First-principles data

When YAcRb$_2$Te$_2$S$_2$ (P2/m, #10) is calculated with DFT (r2SCAN), the density is 4.629 g/cm³, the mean distance to the nearest neighbour is 3.081 Å, the lattice constant a is 7.775 Å, the lattice constant b is 4.507 Å, the lattice constant c is 8.743 Å and the β of the conventional cell is 109.3 °.
We ran DFT (r2SCAN) on Rb2AuCuSe2 (C2/m) (+2% uniaxial strain along [100]) and found that its longest distance from Au to its first shell of neighbours is 2.620 Å and its mean transverse strain is -0.563 %.
We ran DFT (PBEsol) on CrMgSr$_2$O$_6$ (I4/m, #87) (remark: without LO-TO splitting) and found that its highest zone-center phonon frequency is 772 cm⁻¹.
When Ga$_2$ZnSTe$_2$Se (P1, #1) is calculated with DFT (PBEsol) (remark: doubtful), the static dielectric constant is 12.3.
When Sn$_2$Ag (Fm-3m, #225) (biaxial ε$_∥$ = -1.6%, (111) plane) is calculated with MS-B86bl, the density of states within about 0.2 eV of the Fermi level is 0.469 states/eV per atom and the mean in-plane stress, positive in tension is 0.178 GPa.
When γ-germanium nitride is calculated with DFT (r2SCAN), the lattice constant a is 8.215 Å, the density is 6.563 g/cm³ and the mean distance to the nearest neighbour is 1.921 Å. In experiments on it, a = 8.213 Å (powder, X-ray diffraction) and the density is 6.57 g/cm³ (γ, spinel).
When CdGa$_2$O$_4$ (cadmium gallate) (P-42m, #111) (biaxial ε$_∥$ = -1.2%, (001) plane) is calculated with SevenNet-0 (machine-learned potential), the volume is 14.5 Å³ per atom.
We ran DFT (PBEsol) on Cu$_6$Y$_2$B (Fm-3m, #225) and found that its lowest optical phonon at the zone centre (negative if imaginary) is -53.54 cm⁻¹.
When CaAu2In2 (I4/mmm) is calculated with DFT (PBEsol), the formation energy is -0.49 eV per atom.
When AgLi$_3$Cl$_4$ (R3m, #160) is calculated with PET-OMat-S (machine-learned potential) (remark: without LO-TO splitting), the highest zone-center phonon frequency is 400 cm⁻¹.
We ran rev-vdW-DF2 on Mo2WRu3Ni6 (C2/m) (-2.4% biaxial strain in the (001) plane) and found that its density of states within about 0.4 eV of the Fermi level is 0.858 states/eV per atom.
We ran PBEsol+D3(BJ) on LiNaCs$_2$TeSe (I2$_1$2$_1$2$_1$, #24) and found that its hole mass (harmonic mean over directions) is 0.839 m_e and its energy of mixing from Cs2NaLiTe2 and Cs2NaLiSe2 in the P-4m2 structure is 11.57 meV/atom.
We ran TM on Al$_4$Ga$_2$N$_3$As$_3$ (Cm, #8) (uniaxial [100] strain of +1.6%, laterally clamped) and found that its density of states within about 0.4 eV of the Fermi level is 0.078 states/eV per atom.
When Au$_5$Mo (Cmmm, #65) is calculated with hybrid DFT (HSE06) (remark: not the ground state), the theoretical band gap is 0.00 eV.
When Sn$_2$AuCu$_3$ (P-3m1, #164) is calculated with MS0, the formation energy is 0.06 eV per atom.
When Pt2Au3 (R-3m) (-2% biaxial strain in the (0001) plane) is calculated with hybrid DFT (HSE06), the density of states within about 0.2 eV of the Fermi level is 0.335 states/eV per atom, the energy relative to the unstrained cell is 14.71 meV/atom and the mean in-plane stress, positive in tension is -7.133 GPa.
When BeCdSe2 (Cm) is calculated with PET-OMAD-S+D3(BJ) (machine-learned potential), the volume is 21.1 Å³ per atom.
When cuprite cuprous oxide (uniaxial strain ε = +2.25% along [111]) is calculated with DFT (PBEsol), the lowest optical phonon at the zone centre (negative if imaginary) is 66.35 cm⁻¹.
We ran rev-vdW-DF2 on PbSH$_2$ (Cm, #8) (remark: without LO-TO splitting) and found that its highest zone-center phonon frequency is 4211 cm⁻¹.
When Pb$_3$Se$_2$Te (C2/c, #15) is calculated with DFT (r2SCAN) (remark: without LO-TO splitting), the highest zone-center phonon frequency is 131 cm⁻¹.
We ran DFT (PBEsol) on Ga$_2$Al$_2$GeAs$_2$Se (C2, #5) and found that its mean electron effective mass is 0.07 electron masses.
When K2MgGeCl6 (R-3) is calculated with r2SCAN+SOC, the formation energy is -1.80 eV per atom.
We ran DFT (r2SCAN) on MgAgAs-type PtTiGe and found that its lattice constant a is 5.950 Å, its density is 9.951 g/cm³, its mean distance to the nearest neighbour is 2.576 Å and its mean distance from Pt to its 8 nearest neighbours is 2.576 Å. Experimentally, PtTiGe (F-43m) has a = 5.935 Å (powder, diffraction).
When MgZn3Se3Te (P3m1) (+1% biaxial strain in the (11-20) plane, other dimensions held) is calculated with DD-r2SCANH, the theoretical band gap is 1.87 eV.